Simulation summary

formula; space group; system; experiment; theory; remark; calculated band-gap energy [eV]
K3 O4 V1; I4̄2m, tetragonal; -1% biaxial strain in the (001) plane; -; HSE06; -; 5.20
Au3 Ni1; P6₃/mmc, hexagonal; -; -; revTPSS; -; 0.00
Sc6 Se3 Si2 Te1; C2, monoclinic; -; -; r2SCAN+SOC; -; 0.00
Br2 Ca2 Te1; C2/m, monoclinic; -; -; PBE0-1/3; -; 4.63
As1 Au4 Bi1 In2; Fmmm, orthorhombic; on the lattice of In2Au4SbBi; -; MVS; -; 0.00
Ca4 O5 Zn1; I4, tetragonal; -; -; HSE06; -; 4.86
Ba1 S3 Ti1; Cmmm, orthorhombic; -; Ba1 S3 Ti1 (hexagonal, P63cm): band gap = 0.3 eV (approximate value); r2SCAN; doubtful: the gap is so narrow that the bands may be crossed or inverted; 0.11
Au1 Ta2; P4/nmm, tetragonal; -; -; PBEsol; -; 0.00
wolframite-type InVO4; P2/c; -; -; DD-r2SCANH; -; 3.31
α-TeO₂; P4₁2₁2, tetragonal; -; band gap = 3.58 eV (powder, 295 K, diffuse reflectance); HSE06; -; 4.16
I4 Sn1; P4̄3m, cubic; -; I4 Sn1 (Pa-3): optical gap = 2.6 eV (film, UV-vis absorption); HSE06+D3; -; 2.47
ordered Mg₀.₂₅Zn₀.₇₅S; P4̄3m, cubic; -4.5% biaxial strain in the (001) plane, other dimensions held; Mg0.25Zn0.75S (alloy, P63mc): band gap = 3.95 eV (film, 300 K, optical transmission); HSE06; -; 3.97